Crystal; Symmetry; System; Theory; Result; experimental value
BaSr₂Zr₂SnO₉; Cmmm; -; MACE-MPA-0 (machine-learned potential); energy of formation -3.02 eV/atom; -
CdSnO₃ (001); C2/m; slab thickness = 14.1 Å; PBE; calculated smallest direct gap 0.996 eV; bulk CdSnO3 (Pnma): band gap 3.0 eV (powder)
orthorhombic NiGe; -; -; PBE+rVV10L; density of states within about 0.4 eV of the Fermi level 0.337 states/eV per atom; -
Cd₄ZnTe₅; Cm; neutral tellurium-site vacancy (V_Te) (site 1 of 5), 30-atom supercell, referenced to the pure elements; r²SCAN; defect formation energy 2.85 eV; -
Ga₂NP; Pmn2₁; -; MACE-MPA-0 (machine-learned potential); "shear modulus (Hill average) 36.10 GPa; Young's modulus (Hill average) 91.30 GPa; Poisson's ratio (Hill average) 0.265; Vickers hardness (empirical estimate) 5.451 GPa; longitudinal speed of sound in a polycrystal 4.860 km/s; transverse speed of sound in a polycrystal 2.750 km/s"; -
Cd₃SSeTe; P3m1; neutral tellurium-on-selenium antisite defect (Te_Se) (site 2 of 2), 36-atom supercell, referenced to the pure elements; PBE; defect formation energy 0.40 eV; -
CuAu-ordered InGaP2; P-4m2; -; PET-OMat-S (machine-learned potential); volume 23.6 Å³/atom; -
SnCuO₂; P4mm; two-dimensional crystal, number of layers: 1; r²SCAN+D3(BJ); cleavage energy 0.32 J/m2; -